{"formula": "O3-NaScO2", "case": "ε = +2.4% along [0001], all other strain components zero", "xc": "PBE", "remark": "without LO-TO splitting", "highest Γ-point phonon frequency [1/cm]": 509}
{"formula": "WMoSeS2Te", "case": "sheet, +0.8% uniaxial strain along a shortest lattice vector", "xc": "rSCAN", "remark": "doubtful", "electron affinity [eV]": 4.60}
{"formula": "RbCoGaF6", "sg": "Imma", "xc": "PBE+U", "largest single-site spin moment (m_max) [μB]": 2.790}
{"formula": "gray tin (tin)", "xc": "MACE-MPA-0 (machine-learned potential)", "Vickers hardness (empirical model) [GPa]": 1.618, "longitudinal sound speed in the polycrystalline material [km s⁻¹]": 3.027, "isotropic aggregate VS [km s⁻¹]": 1.395, "Debye temperature (elastic) [K]": 142.0, "experiment": "Debye temperature = 210 K (gray, calorimetric, low-temperature limit); Sn (I41/amd): transverse speed of sound = 1.67 km/s (polycrystal, 295 K); Sn (phase not stated): microindentation hardness = 7.1 kgf/mm², or 0.0696 GPa (projected-area hardness from both Knoop diagonals, 0.98 N load, high-purity metal, Knoop indenter), longitudinal speed of sound = 3.32 km/s (bulk (plate) velocity)"}
{"formula": "elpasolite Rb2NaYF6", "sg": "Fm-3m", "xc": "revPBE", "average electron effective mass [m0]": 0.54}
{"formula": "ordered WS1.25Se0.75", "sg": "P3m1", "case": "biaxially strained by -2% in the (0001) plane", "xc": "AM05", "harmonic average of the effective mass of holes over crystal directions [m0]": 1.064}
{"formula": "bcc iron", "case": "biaxially strained by +3% in the (111) plane", "xc": "LDA", "magnetic moment per atom [μ_B/atom]": 2.27, "experiment": "unstrained Fe (Im-3m): saturation moment per atom = 2.216 μB (extrapolated to 0 K)"}
{"formula": "BiVBr6", "case": "two-dimensional (2D) nanosheet", "xc": "HSE06", "magnetic moment per atom [μ_B/atom]": 0.25}